| Formula | Symmetry | Case | lab value | Method | Remark | Result |
|---|---|---|---|---|---|---|
| brookite (TiO₂) | - | - | TiO2 (anatase, I41/amd): electron mass 1 m_e (smallest effective mass, slightly oxygen-deficient) | GFN1-xTB (tight binding) | doubtful | electron effective mass m* 2.81 m_0 |
| As₂SSe₂ | C2/m, monoclinic | P = 2 GPa | As2SSe2 (amorphous) at ambient pressure: optical gap 1.94 eV | HSE06+D3(BJ) | - | calculated band gap 1.10 eV |
| CaTaO₂ | C2/m, monoclinic | - | - | DFT-PBEsol | - | formation energy per atom -2.16 eV/atom |
| AuCu₄Ni₂ | P-1, triclinic | - | - | PBEsol+DMFT | - | maximum PM-phase persistent d-shell moment 0.191 Bohr magnetons; largest unscreened (instantaneous) d-shell local moment 0.982 Bohr magnetons; QP mass enhancement 1.629 |
| InSeCl₇ | P1, triclinic | P = 3 GPa | - | HSE06+D3 | - | a 6.166 Å; unit cell dimension b 7.982 Å; unit-cell edge length c 9.493 Å; density 3.250 g/cc; ⟨dNN⟩ 2.253 Å; shortest In nearest-neighbour distance 2.299 Å |
| Ca3FeNb2O9 | P-3m1 | - | - | DFT-r2SCAN | - | density of states N(E) averaged over approximately EF ± 0.4 eV 0.148 states/eV per atom; spin polarization near the Fermi level -92.45 %; maximum local spin moment 3.782 Bohr magnetons |
| SrAg2Al2 | P4/nmm | - | - | DFT-PBEsol | without LO-TO splitting | highest Γ-point phonon frequency 259 cm^-1 |
| tetragonal zircon BiVO4 | I41/amd | - | volume 14.63 Å³/atom (diffraction) | DFT-HSE06 | - | mean atomic volume 14.3 A^3/atom |
| CdSc₂Zr | P4/mmm, tetragonal | - | - | rSCAN | doubtful | mean Fermi speed 2.501 10⁵ m/s |
| Nb₂Ru₅Ir | Pmmm, orthorhombic | - | - | DFT-r2SCAN | - | density 12.57 g/cc; ⟨dNN⟩ 2.738 Å; a 3.873 Å; unit cell dimension b 3.881 Å; unit-cell edge length c 7.767 Å; mean Ir-site bond distance (CN = 12) 2.746 Å |
| CoNi₂Si₃ | P4/mmm, tetragonal | - | - | DFT-r2SCAN | - | density of states N(E) averaged over approximately EF ± 0.2 eV 0.381 states/eV per atom |
| InGa7Se7S | P3m1 | - | - | DFT (LDA) | - | electron effective mass m* 0.11 m_0 |